TaNbCo₄ (space group F-43m) by MACE-MPA-0 (machine-learned potential) (remark: without LO-TO splitting) → maximum zone-center phonon frequency (no LO-TO splitting) 324 cm^-1
rutile iridium dioxide by MACE-MPA-0 (machine-learned potential) (remark: without LO-TO splitting) → maximum zone-center phonon frequency (no LO-TO splitting) 661 cm^-1; vs measured: highest zone-centre phonon 752 cm⁻¹ (rutile, Raman scattering)